Computed values

compound & space group & functional & result & experimental value \\
\hline
lithium zinc orthosilicate & #82 & r2SCAN & crystal density 3.50 g/cm³; energy above the convex hull of competing phases 17 meV atom⁻¹; cohesive energy per atom 5.06 eV/atom & - \\
CaAu & #63 & r2SCAN & shear modulus 20 GPa; Young's modulus E 53 GPa & - \\
anhydrous magnesium sulfate & #82 & HSE06 & net magnetic moment μ 0.0 μB per atom & - \\
elemental silicon-XII & - & PBE & ΔHf 0.2 eV/atom & - \\
Ba2EuNiTa2O9 & #164 & r²SCAN+U & ΔHf -3.1 eV/atom & - \\
Eu3SiO5 & #140 & PBE & net magnetic moment μ 2.3 μB per atom & Eu3SiO5 (P4/ncc): saturation moment per atom = 2.23 μB (0 K) \\
HfBr4 & P2/c & r²SCAN+rVV10 & crystal density 5.21 g/cm³; energy above the convex hull of competing phases -382 meV atom⁻¹; cohesive energy per atom 4.09 eV/atom & HfBr4 (Pa-3): cohesive energy = 3.92 eV per atom (heats of formation); HfBr4 (cubic, Pa-3): density = 5.09 g/cm³ (theoretical density from lattice) \\
HfAuGa & #216 & r2SCAN & volume per atom 20 A^3/atom & - \\
potassium hexafluorophosphate & #225 & PBE & volume per atom 20 A^3/atom & KPF6 (Pa-3): volume = 14.32 Å³/atom (diffraction) \\
NiMnO3 & #65 & r²SCAN+U & net magnetic moment μ 0.4 μB per atom & NiMnO3 (R-3): saturation moment per atom = 0.152 μB (0 K) \\
BeB2O4 & #144 & HSE06 & net magnetic moment μ 0.0 μB per atom & - \\
barium tin tetrafluoride & #129 & HSE06+D3 & calculated energy band gap 4.4 eV & - \\
lithium aluminum nitride & #122 & PBE & crystal density 2.34 g/cm³; energy above the convex hull of competing phases 45 meV atom⁻¹; cohesive energy per atom 3.93 eV/atom & Li3AlN2 (antifluorite type, Ia-3): density = 2.33 g/cm³ \\
Ba4Zn2Fe2O9 & C2 & r2SCAN & crystal density 5.87 g/cm³; energy above the convex hull of competing phases 35 meV atom⁻¹; cohesive energy per atom 4.97 eV/atom & - \\
BaRuP & #129 & PBEsol with the coupling to phonons & electronic specific heat coefficient γ 6.06 mJ/(mol K²) & - \\
NaGeSbO5 & #15 & r2SCAN & volume per atom 12 A^3/atom & volume = 12.21 Å³/atom (diffraction) \\